1. K2FeGe3Se8 [P21]: LAK atomic volume 30 Å^3/atom [observed: volume = 28.22 Å³/atom (153 K, diffraction)]